Calculated properties

PET-OMAD-S (machine-learned potential) gives Mo2Al3 in Fdd2, no. 43 a mean atomic volume of 15 Å³ per atom.
SCAN predicts that Au2GeSiS4 in Fmm2, no. 42 has a mean atomic volume of 21 Å³ per atom.
PET-OMat-S (machine-learned potential) gives Zr3Sc2Zn in P4/mmm, no. 123 a mean atomic volume of 22 Å³ per atom.
r2SCAN gives Zr2RuIn in P4/mmm, no. 123 (at 4 GPa) a mean atomic volume of 19 Å³ per atom.
PBEsol gives Cd3Zn2Se3STe in Cm, no. 8 (-1% uniaxial strain along [010]) a mean atomic volume of 26 Å³ per atom.
PBEsol predicts that Sc4As3S in Cmmm, no. 65 has a mean atomic volume of 19 Å³ per atom.
PET-MAD-S 1.6 (machine-learned potential) predicts that Ti5MoSi2 in P-4m2, no. 115 has a mean atomic volume of 15 Å³ per atom.
PBEsol gives VCrNi8 in P4/m, no. 83 (-1.2% biaxial strain in the (001) plane) a mean atomic volume of 10 Å³ per atom.
PBEsol predicts that TiCoAg in I4mm, no. 107 has a mean atomic volume of 14 Å³ per atom.
r2SCAN predicts that Al5P4As in I-4m2, no. 119 has a mean atomic volume of 21 Å³ per atom.
LAK predicts that Rb2Mg2PAs in P4mm, no. 99 has a mean atomic volume of 28 Å³ per atom.
Experiment gives unstrained TaSe2 (P63/mmc) a volume of 21.58 Å³/atom (diffraction). HSE06+D3(BJ) gives TaSe2 in R-3m (+3% biaxial strain in the (0001) plane) a mean atomic volume of 22 Å³ per atom.
HSE06 predicts that MnFe2Pb3 in Cmmm, no. 65 has a mean atomic volume of 22 Å³ per atom.
LDA predicts that RhAsSe in P213, no. 198 has a mean atomic volume of 17 Å³ per atom.
BEEF-vdW predicts that TaNbW6 in P4/mmm has a mean atomic volume of 17 Å³ per atom.
vdW-DF2 gives NiPdCu8In2 in Immm, no. 71 a mean atomic volume of 15 Å³ per atom.